Simulation summary

Q: What does rev-vdW-DF2 give for ZrAl2Si (Cmcm, orthorhombic)?
A: The average DOS within approximately ±0.2 eV of the Fermi level is 0.284 states/eV per atom.

Measurements on unstrained WSe2 (2H, P63/mmc) find a smallest direct gap of 1.78 eV (single crystal, 117 K, A exciton series limit, n = 2 to 5, thickness above 200 nm, exciton absorption series).
Q: What does HISS give for 2H-WSe2 (P63/mmc) (+3.6% shear strain between [11-20] and [1-100])?
A: The calculated smallest valence-to-conduction band gap at the same k-point is 2.118 eV.

Q: What does r2SCAN give for Heusler FeCo2Sn (Fm-3m, cubic)?
A: The frequency of the lowest Γ-point optical mode (negative values denote imaginary frequencies) is 182.2 cm-1.

Q: What does r2SCAN give for Ga5N3As2 (R3m, rhombohedral) (under 2.5 GPa pressure)?
A: The volume is 15.1 A^3/atom.

Measurements on WS2 (R3m) find a volume of 17.74 Å³/atom (diffraction).
Q: What does PET-OMat-S+D3(BJ) (machine-learned potential) give for rhombohedral WS2?
A: The volume is 17.6 A^3/atom.

Task: estimate the r2SCAN result for La2AgAuIn2Ga4 (C2, monoclinic) ((001) in-plane biaxial strain of -1.6%).
Answer: lattice parameter a 6.135 Å, b lattice parameter 11.16 Å, cell length c 6.357 Å, D_calc 8.325 g/cm^3, nearest-neighbor distance averaged over all atoms 2.699 Å and shortest Au–neighbor distance in the first coordination shell 2.471 Å

Q: What does r²SCAN+SOC give for IrRu7 (Fm-3m)?
A: The average DOS within approximately ±0.2 eV of the Fermi level is 0.955 states/eV per atom.

Task: estimate the optB88-vdW result for TaNbAsN (Pc, monoclinic).
Answer: volume 16.7 A^3/atom

Q: What does PBEsol+DMFT give for Sr2MnO2Cl2 (I4/mmm) (+1.6% uniaxial strain along [001])?
A: The largest persistent d-electron local moment in the paramagnet is 4.788 μB and the max. instantaneous d moment is 4.810 μB.

Q: What does r2SCAN give for Zn2AlBiO6 (R3, rhombohedral) ((11-20) in-plane biaxial strain of -3%)?
A: The calculated energy gap is 1.37 eV.

Task: estimate the PET-OMAD-S (machine-learned potential) result for SrIrGe2 (R-3m, rhombohedral) ((0001) in-plane biaxial strain of +1.5%).
Answer: frequency of the lowest Γ-point optical mode (negative values denote imaginary frequencies) 69.95 cm-1

Task: estimate the PBEsol result for K2Cu2SeS (C2/m, monoclinic).
Answer: electron effective mass 0.09 m_0